Computed values

Task: estimate the PBE+U result for SrCr3O7 [Pmmn].
Answer: magnetic moment per atom 0.55 μB per atom

Q: What does GGA-PBEsol give for tin oxide (SnO2) [Fd-3m]?
A: The average volume per atom is 28.8 Å3/atom.
When SnO2 (P42/mnm) is measured, the volume is 11.97 Å³/atom (diffraction).

Q: What does optB88-vdW give for 3R-MoSSe [R3m]?
A: The average volume per atom is 19.9 Å3/atom.

Q: What does GGA-PBEsol give for indium silver oxide (InAg7O4) [C2/m] (+2.25% biaxial (001) strain at constant perpendicular cell length)?
A: The average nearest-neighbor distance is 2.103 Å, the smallest first-neighbour distance of oxygen is 2.066 Å and the maximum first-shell O–neighbour separation r_max is 2.374 Å.

Task: estimate the r2SCAN meta-GGA result for a free-standing 2D crystal of Sc4SiOCl4 (remark: doubtful).
Answer: work function Φ 4.30 eV

Q: What does DFT-LDA give for alpha-Sr3P2O8 [R-3m] (ε_biax = +0.8% in the (0001) plane)?
A: The average volume per atom is 12.3 Å3/atom.
As measured, unstrained Sr3P2O8 (R-3m) has a volume of 12.76 Å³/atom (300 K, diffraction).

Task: estimate the GGA-PBE result for ZnNi2O4 [Fd-3m] (+2.4% biaxial strain in the (111) plane).
Answer: a 8.359 Å, ρ 5.620 g/cm³, average nearest-neighbor distance 1.971 Å, smallest first-neighbour distance of oxygen 1.964 Å, maximum first-shell O–neighbour separation r_max 2.022 Å and strain perpendicular to the (111) plane -2.050 %

Task: estimate the GGA-PBEsol result for titanium hafnium silicide (TiHf2Si6) [C222].
Answer: density of states N(E) averaged over approximately E_F ± 0.2 eV 0.381 states/eV per atom

Task: estimate the GGA-PBEsol result for a free-standing 2D crystal of SbTe2.
Answer: work function Φ 5.05 eV

Q: What does GGA-PBE give for lanthanum ruthenium aluminum oxide (La2RuAlO6) [R-3] (uniaxial [0001] strain of -1%)?
A: The average volume per atom is 11.9 Å3/atom.

Task: estimate the GGA-PBE result for scandium indium gallium nitride (Sc2InGa2N5) [R-3m] (+2.25% biaxial (0001) strain at constant perpendicular cell length).
Answer: E(ε) − E(0) 15.97 meV/atom and mean in-plane normal stress in the tension-positive convention 9.882 GPa

Task: estimate the GGA-PBEsol result for intermetallic CdTiBi2 [R3m] (in the unit cell of CdTiSb2) (remark: doubtful: the gap is so narrow that the bands may be crossed or inverted).
Answer: theoretical energy gap 0.10 eV

Q: What does GGA-PBE give for titanium tungsten oxide (TiWO5) [Pmc21] (ε_biax = +2% in the (001) plane)?
A: The average volume per atom is 17.1 Å3/atom.

Q: What does LDA (VWN) give for rock-salt NiO (remark: not the ground state)?
A: The magnetic moment per atom is 0.00 μB per atom.

Q: What does PBE+U give for scandium vanadium bismuth oxide (Sc2V3BiO9) [Cmc21]?
A: The a is 10.35 Å, the lattice parameter b is 5.960 Å and the cell parameter along the c axis is 12.09 Å.

Q: What does GW (G₀W₀@PBE) give for tin sulfide (SnS2) [I-42d]?
A: The theoretical direct band gap is 3.054 eV.
When SnS2 (CdI2 type, P-3m1) is measured, the smallest direct gap is 2.88 eV (single crystal, forbidden direct transitions, optical absorption).

Task: estimate the PET-OMat-S+D3(BJ) (machine-learned potential) result for lithium gallium selenide (LiGaSe2) [Ama2].
Answer: transverse wave speed c_T in a polycrystalline solid 1.997 km s⁻¹ and Θ_D (elastic) 234.9 K

Task: estimate the GGA-PBEsol result for SnGeSi12 [R3m] (ε_biax = +1.5% in the (0001) plane).
Answer: E(ε) − E(0) 5.476 meV/atom and mean in-plane normal stress in the tension-positive convention 2.693 GPa

Task: estimate the MACE-MPA-0 (machine-learned potential) result for SiGe [Cm] (-1.6% biaxial strain in the (010) plane) (remark: without LO-TO splitting).
Answer: highest phonon wavenumber at q = 0 (without LO–TO splitting) 417 cm⁻¹
Experiment gives Si0.5Ge0.5 (diamond-type random alloy, Fd-3m) a highest zone-centre phonon of 490 cm⁻¹ (film, 300 K, Raman scattering).

Q: What does GFN1-xTB (tight binding) give for niobium tungsten molybdenum selenide (Nb2WMoSe8) [Pmm2]?
A: The density of states N(E) averaged over approximately E_F ± 0.4 eV is 0.555 states/eV per atom.

Q: What does r2SCAN meta-GGA give for Y2Al3BN6 [Cm] (P = 3 GPa) (remark: doubtful)?
A: The reciprocal of the direction-averaged inverse hole effective mass is 3.368 mₑ.

Task: estimate the GGA-PBEsol result for B3 AlP (ε_biax = +3% in the (111) plane).
Answer: average volume per atom 21.4 Å3/atom

Q: What does SevenNet-l3i5 (machine-learned potential) give for tin tantalum germanide (Sn4TaGe3) [P3m1] (remark: without LO-TO splitting)?
A: The highest phonon wavenumber at q = 0 (without LO–TO splitting) is 225 cm⁻¹.

Q: What does GGA-PBEsol give for CuIn [R-3m] (at 20 GPa)?
A: The density of states N(E) averaged over approximately E_F ± 0.2 eV is 0.326 states/eV per atom and the average band velocity magnitude at E_F is 11.45 10⁵ m/s.